DFT results

WMo2Si6 [C222, No. 21] (-0.8% uniaxial strain parallel to [001]) was studied in PBE0, where its calculated band gap equals 1.1 eV.
Within DFT-PBEsol, Y2In2AlN5 [R-3m] is found to have a calculated band gap of 1.4 eV.
Within r2SCAN+D3(BJ), Sn2GeSi [Pmm2, No. 25] (+3% equibiaxial strain in (001)) is found to have a calculated band gap of 0.0 eV.
Cu2AlGaO4 [P-3m1, No. 164] (-3% equibiaxial strain in (0001)) was studied in TPSS, where its calculated band gap equals 1.3 eV. In the lab, unstrained CuAl0.5Ga0.5O2 (alloy, R-3m) shows a band gap of 2.84 eV (optical absorption).
titanium orthosilicate [F-43m, No. 216] was studied in r2SCAN+rVV10, where its calculated band gap equals 4.6 eV.
Within DFT-PBEsol, Ca2SrP2O8 [R-3m, No. 166] is found to have a calculated band gap of 5.5 eV.
Within DFT-r2SCAN, Nb2CAs MAX phase [P63/mmc, No. 194] ((0001)-plane biaxial strain: +2.4%, cell clamped out of plane) is found to have a calculated band gap of 0.0 eV. Experiment gives unstrained Nb2CAs (MAX phase, P63/mmc) a band gap of 0 eV (a metal, no gap).
Within revPBE+D4, MgS2 [P63/mmc, No. 194] is found to have a calculated band gap of 1.0 eV.
Ru3Ga4 [C2/m, No. 12] was studied in DFT-r2SCAN, where its calculated band gap equals 0.0 eV.
WMoS3Se [P3m1, No. 156] was studied in DFT-HSE06, where its calculated band gap equals 1.3 eV.
3R-molybdenum diselenide (+0.75% equibiaxial strain in (0001)) was studied in rev-vdW-DF2, where its calculated band gap equals 0.8 eV. When MoSe2 (R3m) is measured, the optical gap is 1.54 eV (nanostructure, 1 layer, photoluminescence).
Within DFT-PBE, BaSrHf2O6 [P4/mmm, No. 123] is found to have a calculated band gap of 3.7 eV.
MgZn2O3 [Cmc21, No. 36] was studied in HSE06@PBE, where its calculated band gap equals 3.5 eV. When MgZn2O3 (alloy, P63mc) is measured, the band gap is 3.99 eV (film, optical transmission).
A two-dimensional crystal of In2SbAsSe3Te3 was studied in HSEsol, where its calculated band gap equals 0.9 eV.
Ge5Si [I-4m2] was studied in SCAN, where its calculated band gap equals 0.6 eV.
aluminum nitride [P63/mmc, No. 194] (uniaxial strain ∥ [11-20]: +1.5%, transverse dimensions constant) was studied in GW (G0W0@PBE), where its calculated band gap equals 6.3 eV. In experiments on unstrained AlN (wurtzite, P63mc), the band gap is 6.23 eV (direct).